| Compound | Space group | System | Functional | Result | measured |
|---|---|---|---|---|---|
| GaGeN2 | P63/mmc | - | PET-OMat-S (machine-learned potential) | bulk modulus 131 GPa | - |
| β-Si₃N₄ | - | initial space group P63/m | DFT (PBEsol) | formation energy -1.3 eV per atom | formation enthalpy = -828 kJ/mol (powder, 298.15 K, fluorine combustion calorimetry) |
| wurtzite HgTe | P63mc | - | DFT (PBEsol) | volume 35 Å³ per atom | HgTe (F-43m): volume = 33.70 Å³/atom (diffraction) |
| Sr₃Bi₄ | #43 | - | SevenNet-0 (machine-learned potential) | bulk modulus 24 GPa | - |
| KLaZrTiO₆ | #10 | P = 1.5 GPa | DFT (PBE) | calculated band gap 2.1 eV | - |
| ScPd3 | Pm-3m | on the lattice of ScAl3 | DFT (PBEsol) | elastic constant C44 64.21 GPa; Poisson's ratio (Hill average) 0.289; longitudinal speed of sound in a polycrystal 4.317 km/s; transverse speed of sound in a polycrystal 2.350 km/s; elastic Debye temperature 304.2 K | - |
| CdTe | - | - | PET-OMat-S (machine-learned potential) | formation energy -0.5 eV per atom | formation enthalpy = -101 kJ/mol (at 298 K, by metal solution calorimetry) |
| MgZnO₂ | #166 | - | DFT (PBE) | lowest optical phonon at the zone centre (negative if imaginary) 149.6 cm⁻¹ | - |
| YN | #187 | - | DFT (PBE) | volume 15 Å³ per atom | YN (Fm-3m): volume = 14.65 Å³/atom (diffraction) |
| calcite-type GaBO₃ | - | - | HSE06@PBE | calculated smallest direct gap 5.579 eV | - |
| cubic CaZrO₃ | #221 | P = 2.5 GPa | PET-OMat-S (machine-learned potential) | bulk modulus 167 GPa | CaZrO3 (Pnma) at ambient pressure: bulk modulus = 154 GPa |
| CaCdCl₄ | #10 | - | PBE+D4 | volume 26 Å³ per atom | - |